Simulation summary

* CoSc3C4 (Immm, no. 71): r²SCAN+rVV10 K0 187 GPa
* Nd3Pt2 (R-3): r²SCAN+rVV10 K0 76 GPa
* UB12 (Fm-3m, no. 225): r²SCAN+rVV10 K0 234 GPa; vs expt.: bulk modulus = 249 GPa
* Mg7WO16 (P1, no. 1): DFT-r2SCAN K0 128 GPa
* Sc5S6 (C2/m, no. 12): DFT-r2SCAN K0 87 GPa
* Rh7WSe36Cl24 (P1): r²SCAN+rVV10 K0 17 GPa
* BeTi2Si2 (C2/m, no. 12): DFT-r2SCAN K0 150 GPa
* Ga4Na3KTe6 (C2/m, no. 12): r²SCAN+rVV10 K0 25 GPa